{"formula": "sodalite-type Ca4Al6WO16", "sg": "I-43m, No. 217", "xc": "revPBE+D3", "remark": "D3 may have made this false", "isotropic shear modulus [GPa]": 33.0, "E (polycrystalline average) [GPa]": 87.0, "polycrystalline Poisson's ratio ν": 0.319, "C11 [GPa]": 104, "C12 [GPa]": 68.7, "C13 [GPa]": 68.7}
{"formula": "monazite-(Nd) (neodymium(III) phosphate)", "xc": "r2SCAN+D4", "K0 [GPa]": 130, "measured": "bulk modulus 127 GPa (polycrystal)"}